Computed values

When Ti₃HfN₅ (#12) is calculated with r²SCAN, the volume is 10.2 Å³ per atom.

When VMnF₄ (#10) (temperature: 300) is calculated with r2SCAN+U, the share of the heat-carrying phonons' scattering that is by four-phonon collisions at 300 K by the Boltzmann equation in r2SCAN+U is 12.1 % and the free path beyond which half of the heat is carried at 300 K by the Boltzmann equation in r2SCAN+U is 13.0 nm.

When ZnBe3Te4 (I-42m) is calculated with r2SCAN+rVV10, the volume is 23.8 Å³ per atom.

When manganese distannide (MnSn₂) (#140) is calculated with r²SCAN, the largest atomic moment is 3.58 μB, the magnetisation is 0.00 T, the size of the spin polarisation at Fermi level is 0.00 % and the lead of parallel spins over the best other order is -78 meV per magnetic atom. As measured, it has an ordered moment of 2.33 μB (for Mn, neutron diffraction).

When CaCl2-type platinum(IV) oxide (temperature: 600, bands: hse06, carriers: electrons, doping: 21) is calculated with phonons at Γ and the response to a field (r2SCAN), the static permittivity, as AMSET was given it is 15.1 and the polar phonon's effective energy is 64 meV.

We ran DD-r2SCANH with spin-orbit coupling on HgCdC₂O₆ (#148) and found that its excess of the least direct gap over the band gap by DD-r2SCANH is 0.65 eV.

When the (210) facet of Tc₂TiSi (#225) is calculated with r²SCAN, the surface energy is 2.41 J/m².

When Cu₃NaS₃ (#194) is calculated with r2SCAN+rVV10, the energy of formation is -0.51 eV per atom.

We ran a model fitted to full electron-phonon transport (PBEsol, on bands fitted to HSE06's, with spin-orbit coupling) on 2H-MoSe2 (P63/mmc) (carriers: electrons) and found that its best power factor with electrons, as a mean over directions, by a model fitted to full matrix elements is 35 μW/(cm K²).

We ran HSEsol on Nb₂TaAcLa₂O₁₂ (#9) and found that its net moment is 0.00 μB per atom.

We ran r2SCAN+rVV10 on K8Pr6Se3S12 (P2) (remark: 4f moments left out) and found that its net moment is 0.00 μB per atom.

When Y2ZnGaSiAsO2 (R3m) is calculated with r2SCAN+rVV10, the volume is 17.3 Å³ per atom.

We ran r²SCAN on ZrMgN₂ (#166) and found that its volume is 11.4 Å³ per atom.

When PtLaCa (#123) is calculated with r²SCAN, the density is 6.22 g/cm³, the energy above competing phases is 8 meV/atom, the cohesive energy is 4.78 eV/atom and the states at Fermi level is 0.69 per eV per atom.

We ran r²SCAN on Be2TeSe (P-4m2) and found that its energy of formation is -0.66 eV per atom.

When GaAlSe3 (Pnma) is calculated with r2SCAN+rVV10, the bulk modulus is 40 GPa.

When TiSiSe (P4/nmm) is calculated with r2SCAN+rVV10, the bulk modulus is 96 GPa.

We ran HSE06 on 15R-zinc(II) sulfide (#160) and found that its theoretical least direct gap is 3.34 eV, its density is 4.05 g/cm³ and its energy above competing phases is -603 meV/atom. Experimentally, ZnS (phase not stated) has a density of 4.09 g/cm³ (300 K). Experimentally, ZnS (zincblende, F-43m) has a band gap of 3.68 eV (300 K).

When NiMgO₂ (#166) (temperature: 300) is calculated with r2SCAN+U (remark: without scattering by spins), the lattice thermal conductivity in its best direction at 300 K by the Boltzmann equation in r2SCAN+U is 27.38 W/(m K), the mean lattice thermal conductivity with one isotope of each element at 300 K by the Boltzmann equation in r2SCAN+U is 27.38 W/(m K), the lattice thermal conductivity along a at 300 K by the Boltzmann equation in r2SCAN+U is 27.38 W/(m K), the lattice thermal conductivity along b at 300 K by the Boltzmann equation in r2SCAN+U is 27.38 W/(m K) and the lattice thermal conductivity along c at 300 K by the Boltzmann equation in r2SCAN+U is 22.68 W/(m K).

When the (103) facet of Ir₃Co₂Fe₃ (#123) is calculated with r²SCAN, the work function is 4.82 eV.

When AlCsSi₇Te₁₂ (#1) is calculated with PBEsol, the net moment is 0.00 μB per atom.

When MgSnF6 (R-3) is calculated with HSE06, the theoretical band gap is 7.80 eV.

We ran r2SCANh on Zn₂Ge₂AsP₃ (#5) (remark: without LO-TO splitting) and found that its top optical phonon is 392 cm⁻¹.

When GaIn₄N₅ (#4) is calculated with r2SCAN+rVV10, the density is 6.84 g/cm³, the energy above competing phases is 12 meV/atom and the cohesive energy is 3.99 eV/atom.

We ran Boltzmann equation in PET-MAD, on a structure that the potential relaxed and DFT didn't on SnBaRb₂Te₄ (#18) (temperature: 300) and found that its share of the lattice thermal conductivity that is tunnelling between modes at 300 K by the Boltzmann equation in a learned potential is 27.53 %, its share of the heat-carrying phonons' scattering that is by four-phonon collisions at 300 K by the Boltzmann equation in a learned potential is 12.1 %, its free path beyond which half of the heat is carried at 300 K by the Boltzmann equation in a learned potential is 8.5 nm, its lattice thermal conductivity along a at 300 K by the Boltzmann equation in a learned potential is 0.54 W/(m K), its lattice thermal conductivity along b at 300 K by the Boltzmann equation in a learned potential is 0.46 W/(m K) and its lattice thermal conductivity along c at 300 K by the Boltzmann equation in a learned potential is 0.25 W/(m K).

We ran r²SCAN on SnPt₂Zn₂O₈ (#96) and found that its net moment is 0.00 μB per atom.

When InNaP (#12) (bands: hse06, direction: fastest, kelvin: 300, field: 100, length: 50) is calculated with ensemble Monte Carlo (on r2SCAN's valleys corrected by HSE06) (remark: with couplings borrowed from higher states), the maximum drift velocity of electrons is 1.08 10⁷ cm/s, the field at which electrons reach 90% of their maximum velocity is 55 kV/cm, the fall of the electrons' velocity between the field of its maximum and twice that field is 20 %, the drift velocity of electrons at 100 kV/cm is 1.06 10⁷ cm/s, the mean energy of electrons at 100 kV/cm is 0.191 eV and the mean velocity of electrons over their first 50 nm at 100 kV/cm is 1.27 10⁷ cm/s.

We ran anisotropic Eliashberg theory in r2SCAN on TiGe2 (P6222) (spin-orbit: if heavy) and found that its superconducting temperature by anisotropic Eliashberg theory in r2SCAN, with any correction for spin-orbit coupling is 0.3 K.

When MoW₅Te₁₂ (#189) (temperature: 300) is calculated with r2SCAN+rVV10, the lattice thermal conductivity in its best direction at 300 K by the Boltzmann equation in r2SCAN is 23.80 W/(m K), the mean lattice thermal conductivity with one isotope of each element at 300 K by the Boltzmann equation in r2SCAN is 17.04 W/(m K), the share of the heat-carrying phonons' scattering that is by four-phonon collisions at 300 K by the Boltzmann equation in r2SCAN is 3.2 %, the free path beyond which half of the heat is carried at 300 K by the Boltzmann equation in r2SCAN is 136.3 nm, the lattice thermal conductivity along a at 300 K by the Boltzmann equation in r2SCAN is 23.80 W/(m K) and the lattice thermal conductivity along b at 300 K by the Boltzmann equation in r2SCAN is 23.80 W/(m K).

We ran HSE06 on Sc2Se3 (R-3m) and found that its theoretical least direct gap is 2.80 eV. In the lab, Sc2Se3 (Fddd) shows a band gap of 2.13 eV.

When Al₅Mn₃ (#139) is calculated with r²SCAN, the shear modulus is 86 GPa and the Young's modulus is 200 GPa.

We ran r²SCAN on the (121) facet of CoLiB₄ (#55) and found that its work function is 4.42 eV.